Simulation summary

Al2CuTi (P4/mmm, tetragonal) by rSCAN (remark: doubtful: it includes the strain energy of another functional's geometry) → formation energy -0.41 eV per atom
AlYO3 (R32, rhombohedral) by DD-PBE0 → calculated smallest direct gap 6.927 eV
Zn4Cd2SeS5 (P1, triclinic), +2% uniaxial strain parallel to [001] by PBEsol → static dielectric constant 9.8
hexagonal FeGe, biaxially strained by +3% in the (10-10) plane, cell otherwise fixed by PBEsol → magnetic moment 0.69 μB per atom; vs experiment: unstrained FeGe (cubic B20, P213): saturation moment per atom = 0.5 μB
AlLi2H5 (P4/mmm, tetragonal) by HSE06 → volume 10.0 Å³ per atom
La4MgCa5 (P2/m, monoclinic) by HISS → volume 40.6 Å³ per atom
HgCaC4N4S4 (I-4) by r2SCAN+SOC → formation energy -0.18 eV per atom
ZnSiN2 (I-42d) by LDA (remark: without LO-TO splitting) → highest zone-center phonon 912 cm⁻¹